Computed values

According to r²SCAN, Sr₆ScAl(BO₃)₆ (R-3) has a magnetic moment of 0.00 μB/atom. According to HSE, Tl₂SnP₂S₆ (P-3m1) has a complexity factor of the electrons in HSE06 of 1, an electron mass in HSE06, in the lightest direction of 0.27 mₑ, an electron mass in HSE06, in the heaviest direction of 0.38 mₑ, a least vertical distance from the electrons' band to the next, near its edge, in HSE06 of 1.46 eV, an assured complexity factor of the electrons in HSE06 of 1 and an assured density-of-states mass of the electrons in HSE06 of 0.29 mₑ. According to r²SCAN, a (103)-oriented surface of CdSnAsP (I2₁2₁2₁) has a surface energy of 0.66 J/m2. According to r²SCAN+rVV10, PrP₃O₉·5H₂O (P-1) has a formation energy of -1.84 eV/atom. At the r²SCAN, from the optical spectrum level, TiMoAs₂ (Pmc2₁) shows a plasma energy of the free electrons of 2.08 eV. According to HSE, AgInW₂O₈ (P2/c) has a calculated band gap of 3.84 eV. Experimentally, AgInW2O8 (P2/c) has a band gap of 3.12 eV (nanostructure, UV-vis diffuse reflectance). At the a fit to the RPA's screening (on r²SCAN's bands) level, beta-Ga2Se3 (Cc) shows an inverse range of the screening of 1.19 Å⁻¹. At the vdW-DF3-opt2 level, Sc₅SbTe₄ (I4/m) shows a formation energy of -1.14 eV/atom. At the HSE level, BiInSe3 (P21/m) shows a calculated least direct gap of 1.62 eV. According to r²SCAN, YHf₂N₃ (P6₃/mmc) has a shear modulus of 151 GPa and a Young's modulus of 373 GPa. According to r²SCAN, ZnBe₂Te₃ (Cc) has a Debye mean of the sound speeds of 2.86 km/s, a highest sound speed in any direction of 4.69 km/s, a lowest sound speed in any direction of 2.18 km/s, an acoustic impedance of a polycrystal of 23.3 MRayl and a least lattice thermal conductivity at 300 K by Cahill's model of 0.60 W/(m K). At the DD-r²SCANH level, zinc blende BeO shows an excess of the least direct gap over the band gap by DD-r2SCANH of 0.83 eV. At the r²SCAN level, a (01-11)-oriented surface of La₂O₂Te (P-3m1) shows a surface energy of 0.43 J/m2. According to r²SCAN, Fe₁₄GaGe (Cmmm) has a volume of 12.0 Å³/atom. At the r²SCAN+D4 level, ikunolite (Bi₄S₃) (R-3m) shows a magnetic moment of 0.00 μB/atom. According to r²SCAN, Rb₂SiS₃ (C2/m) (temperature: 100) has a lattice thermal conductivity along c at 100 K by the Boltzmann equation in r2SCAN of 1.38 W/(m K).